1. In2AgSn2 [P-3m1]: PET-OMAD-S (machine-learned potential) (remark: without LO-TO splitting) highest zone-center phonon 134 cm-1
2. GeSiO4 [C2221]: PBEsol elastic Debye temperature 406.6 K
3. zirconium tin platinum sulfide Zr₂Sn₂PtS₁₀ [P3̄m1, #164]: TASK hole mass (harmonic mean over directions) 2.023 m_e
4. silver gallium oxide [I4̄2d, #122], +2.4% uniaxial strain along [110]: optB88-vdW (remark: doubtful: the gap is so narrow that the bands may be crossed or inverted) calculated band gap 0.10 eV [experiment: unstrained AgGaO2 (β, cristobalite type): band gap = 2.18 eV]
5. MgZn₂S₂Se [P3m1, #156], -1% biaxial strain in the (0001) plane: PBEsol lowest optical phonon at the zone centre (negative if imaginary) 48.26 cm⁻¹, mean lattice thermal conductivity at 300 K 13.12 W/(m K), lattice thermal conductivity across the c axis at 300 K 14.58 W/(m K), lattice thermal conductivity along the c axis at 300 K 10.21 W/(m K), mean lattice thermal conductivity at 300 K with a single isotope of each element 13.80 W/(m K)
6. half-Heusler HfPtPb: rSCAN hole mass (harmonic mean over directions) 0.268 m_e
7. Ti-Pt-Ag compound Ti₆PtAg [Pm3̄, #200]: mBEEF volume 16.1 Å³/atom
8. V-Pd-Ni-Ru compound V₂Pd₈NiRu [C2/m, #12], +0.8% uniaxial strain along [010]: PET-OMat-S (machine-learned potential) (remark: without LO-TO splitting) highest zone-center phonon 230 cm-1
9. arsenic selenide [P3̄m1, #164]: HSE06+D3(BJ) formation energy -0.09 eV/atom [experiment: As2Se3 (P21/c): formation enthalpy = -86.11 kJ/mol (powder, 298.15 K, fluorine combustion calorimetry)]
10. V₃CN₂ [Ima2, #46]: r2SCAN volume 9.4 Å³/atom
11. MoTeS₄ [P2/m, #10], +2% biaxial strain in the (100) plane: r2SCAN+rVV10 lowest optical phonon at the zone centre (negative if imaginary) 81.15 cm⁻¹
12. Cu-Ni-Sn compound Cu₃Ni₃Sn₂ [Fmmm, #69], +1.5% biaxial strain in the (100) plane: PBEsol (remark: doubtful) energy relative to the unstrained cell 2.684 meV/atom